Computed values

PET-OMat-S (machine-learned potential) run on TeO2 [C2], at 3 GPa finished: volume per atom = 15 Å³/atom [expt.: TeO2 (P41212) at ambient pressure: volume 14.66 Å³/atom (diffraction)]
GGA-PBEsol run on Sn2Ge3C [Imm2] finished: volume per atom = 22 Å³/atom
rSCAN run on InAl2NP2 [P3m1], at 8 GPa finished: volume per atom = 17 Å³/atom
GGA-PBEsol run on RhAl [P4_2/mmc] finished: volume per atom = 14 Å³/atom
SevenNet-l3i5 (machine-learned potential) run on MgCu2Zn2O5 [R3m] finished: volume per atom = 12 Å³/atom
rMS-RPBEl run on Ti5VNiPd [Pmm2], +4.5% biaxial strain in the (100) plane finished: volume per atom = 16 Å³/atom
GFN1-xTB (tight binding) run on SiC [P3m1], -1.5% biaxial strain in the (11-20) plane finished: volume per atom = 11 Å³/atom [expt.: unstrained SiC (R3m): volume 10.36 Å³/atom (diffraction)]
CAM-B3LYP run on B1 CaO, at 12 GPa finished: volume per atom = 13 Å³/atom [expt.: CaO (Fm-3m) at ambient pressure: volume 13.94 Å³/atom (298 K, diffraction)]
PET-OMat-S+D3(BJ) (machine-learned potential) run on Sc2Cl2I3Br [P1] finished: volume per atom = 34 Å³/atom
HSE run on Zn2Ga2O5 [R3m] finished: volume per atom = 11 Å³/atom
PET-OMat-S (machine-learned potential) run on SrAg2P [I-4m2] finished: volume per atom = 24 Å³/atom
HSE run on Au3Sn6BiSb2 [C2/m], +1.5% uniaxial strain along [001] finished: volume per atom = 26 Å³/atom
GGA-PBEsol run on NaLiIn2Se4 [I-4] finished: volume per atom = 28 Å³/atom
OFR2 run on ScZrNi2 [P4/mmm] finished: volume per atom = 16 Å³/atom
PET-OMat-S (machine-learned potential) run on NiPtAg2O4 [P2/m], +3% uniaxial strain along [010] finished: volume per atom = 14 Å³/atom
r²SCAN run on LaAlSeS [Pm], -0.8% biaxial strain in the (001) plane finished: volume per atom = 24 Å³/atom
PET-OMAD-S (machine-learned potential) run on Ti3Au2Ga [P4/mmm] finished: volume per atom = 16 Å³/atom
WC run on rock-salt BaO finished: volume per atom = 21 Å³/atom
BEEF-vdW run on Ga5N2As2Sb [R3m] finished: volume per atom = 20 Å³/atom
SCAN+rVV10 run on OsO4 [I-42m] finished: volume per atom = 15 Å³/atom [expt.: OsO4 (C2): volume 16.43 Å³/atom (diffraction)]
PET-OMat-S (machine-learned potential) run on L12 Ni3Ge, -0.8% uniaxial strain along [111] finished: volume per atom = 11 Å³/atom
r²SCAN run on LaPtZn2 [R3m] finished: volume per atom = 21 Å³/atom
rMS-RPBEl run on NbW [Cmme] finished: volume per atom = 17 Å³/atom
r²SCAN run on TaAu [P4/mmm] finished: volume per atom = 17 Å³/atom
HSE run on LaCeIr2Ga6 [Amm2], +2% biaxial strain in the (001) plane finished: volume per atom = 20 Å³/atom
MACE-MPA-0 (machine-learned potential) run on PdCo2InSb [P3m1] finished: volume per atom = 16 Å³/atom
GGA-PBEsol run on KMgPCl6 [P312] finished: volume per atom = 27 Å³/atom
SOGGA run on In4GaAs3Sb2 [R3m], +0.5% biaxial strain in the (11-20) plane finished: volume per atom = 29 Å³/atom
SCAN run on Co2TaSi2 [Fmmm] finished: volume per atom = 12 Å³/atom
EAM (force field) run on PtCuAl2 [Fm-3m] finished: volume per atom = 14 Å³/atom
LDA run on Rh2CuAl2 [P3m1] finished: volume per atom = 14 Å³/atom
PBEsol+D3(BJ) run on MgK2ZnH4F2 [I4/mmm] finished: volume per atom = 12 Å³/atom